Calculated properties

Task: estimate the MACE-MPA-0 (machine-learned potential) result for Ba$_2$TiNbO$_6$ [P4/mmm].
Answer: volume 13.8 Å³ per atom

Q: What does PBE0@PBE give for Cd$_5$ZnTe$_6$ [P3m1] ((11$\bar{2}$0) biaxial strain, ε = +2.25%)?
A: The computed smallest direct gap is 2.030 eV.

Q: What does r2SCAN+rVV10 give for Fe8Co7Ni [P4/mmm] (-2% biaxial strain in the (001) plane)?
A: The density of states within about 0.4 eV of the Fermi level is 0.492 states/eV per atom, the spin polarisation near the Fermi level is -52.68 % and the largest spin moment on one atom is 3.042 μB.

Q: What does PET-MAD-S 1.6 (machine-learned potential) give for ordered Ge$_{2.5}$Si$_{0.5}$N$_4$ [I$\bar{4}$] ((001)-plane biaxial strain: +2.4%, cell clamped out of plane)?
A: The energy relative to the unstrained cell is 18.26 meV/atom and the mean in-plane stress, positive in tension is 10.59 GPa.

Q: What does DFT (PBE) give for W$_2$Fe$_4$ZnSn [R$\bar{3}$m] (ferromagnetic)?
A: The density of states within about 0.4 eV of the Fermi level is 0.700 states/eV per atom, the spin polarisation near the Fermi level is 31.47 % and the largest spin moment on one atom is 1.248 μB.

Q: What does DFT (LDA) give for iron monosilicide [Pm$\bar{3}$m]?
A: The mean Fermi velocity is 2.092 10⁵ m/s and the energy relative to the P213 structure is 1.71 meV/atom.

Q: What does HSEsol give for tausonite (strontium titanate) (pressure: 5 GPa)?
A: The computed band gap is 3.28 eV.
In the lab, SrTiO3 (cubic perovskite, Pm-3m) at ambient pressure shows a band gap of 3.2 eV.

Task: estimate the DFT (PBEsol) result for CoFe$_2$ [Fmmm] ((001) biaxial strain, ε = -1%).
Answer: magnetic moment 2.27 μB per atom

Q: What does DFT (PBE) give for Ga-jadeite (NaGaSi$_2$O$_6$) (+0.75% strain applied along the [010] axis)?
A: The computed smallest direct gap is 4.191 eV.

Task: estimate the DFT (LDA) result for AlP$_2$N$_3$ [C2/m].
Answer: density of states within about 0.4 eV of the Fermi level 0.159 states/eV per atom

Task: estimate the DFT (LDA) result for strontium disilicide [I4/mmm] (remark: doubtful: it includes the strain energy of another functional's geometry).
Answer: formation energy 0.10 eV per atom
In experiments on SrSi2 (I41/amd), the formation enthalpy is -120.9 kJ/mol (298 K, Knudsen effusion mass spectrometry and weight loss).

Task: estimate the PET-OMAD-S+D3(BJ) (machine-learned potential) result for a sheet of GeSnI4 (-0.75% biaxial strain in its plane).
Answer: energy relative to the unstrained cell 0.479 meV/atom and mean in-plane stress, positive in tension -0.200 N/m

Task: estimate the DFT (LDA) result for mercury(I) oxide [Pn$\bar{3}$m].
Answer: lowest optical phonon at the zone centre (negative if imaginary) -170.3 cm⁻¹

Task: estimate the DFT (PBEsol) result for Sr$_2$ZrTiO$_6$ [Pmm2] (pressure: 8 GPa).
Answer: electron effective mass 1.25 electron masses

Task: estimate the DFT (LDA) result for BiGa$_2$N$_3$ [P3m1] (using the InGa$_2$N$_3$ cell parameters) (remark: doubtful: the gap is so narrow that the bands may be crossed or inverted).
Answer: computed smallest direct gap 0.269 eV

Task: estimate the DFT (PBE) result for Cs2ClBr [P4mm] (-0.5% biaxial strain in the (001) plane) (remark: doubtful).
Answer: hole mass (harmonic mean over directions) 1.876 m_e

Q: What does HSE03 give for hafnium disulfide [P$\bar{3}$m1] (using the HfSe$_2$ cell parameters)?
A: The computed smallest direct gap is 2.645 eV.

Task: estimate the r2SCAN+D3(BJ) result for romarchite (tin monoxide).
Answer: volume 17.2 Å³ per atom
When it is measured, the volume is 17.46 Å³/atom (diffraction).

Q: What does SCAN give for Al3B5C [Amm2]?
A: The density of states within about 0.2 eV of the Fermi level is 0.155 states/eV per atom.

Task: estimate the DFT (PBE) result for Sn3GeO8 [R-3].
Answer: formation energy -1.50 eV per atom

Q: What does DFT (PBE) give for Ge$_2$SiN$_4$ [I$\bar{4}$2d] (+3% strain applied along the [100] axis)?
A: The computed smallest direct gap is 2.276 eV.

Task: estimate the HSE06@PBE result for a two-dimensional crystal of indium monosulfide.
Answer: electron affinity 4.35 eV

Task: estimate the HSE06+D3(BJ) result for TiSiC2 [R3m] (+1.6% uniaxial strain along [11-20], other dimensions held) (remark: doubtful: the k-points may have missed a band edge, or a crossing of bands).
Answer: computed band gap 2.04 eV

Task: estimate the DFT (PBE) result for Fe$_3$CoB$_2$ [Fmm2] (+0.8% strain applied along the [010] axis).
Answer: longest distance from Co to its first shell of neighbours 2.696 Å and mean transverse strain -0.196 %

Task: estimate the DFT (PBE) result for LuNi$_9$Hg$_2$ [P4/mbm].
Answer: largest spin moment on one atom 0.410 μB

Task: estimate the DFT (PBEsol) result for Sc$_2$Ni$_2$SnS [R3m] ((0001) biaxial strain, ε = +2%).
Answer: strain normal to the (0001) plane -1.240 %

Q: What does DFT (LDA) give for LaHg$_2$ [P6/mmm] (remark: without LO-TO splitting)?
A: The highest zone-center phonon is 123 cm⁻¹.

Q: What does DFT (LDA) give for hexagonal diamond Si [P63/mmc]?
A: The volume is 19.8 Å³ per atom.
Experiment gives Si (Fd-3m) a volume of 20.02 Å³/atom (298 K, diffraction).

Q: What does DFT (PBEsol) give for Cu4InGa3O8 [P-3m1] (-1% biaxial strain in the (10-10) plane)?
A: The energy relative to the unstrained cell is 2.736 meV/atom and the mean in-plane stress, positive in tension is -3.616 GPa.

Q: What does DFT (PBEsol) give for WRu$_3$ [Pm$\bar{3}$m] (using the NbRu$_3$ cell parameters)?
A: The density of states within about 0.2 eV of the Fermi level is 0.898 states/eV per atom, the mean Fermi velocity is 4.895 10⁵ m/s, the shear modulus (Hill average) is 174.4 GPa, the Young's modulus (Hill average) is 439.3 GPa, the elastic constant C11 is 459.8 GPa and the elastic constant C12 is 227.0 GPa.

Task: estimate the DFT (PBE) result for IrCo2Ni [P4/mmm] (at 16 GPa).
Answer: lowest optical phonon at the zone centre (negative if imaginary) 136.2 cm⁻¹

Q: What does MACE-MPA-0 (machine-learned potential) give for W$_7$Co [Cmmm]?
A: The bulk modulus is 306 GPa.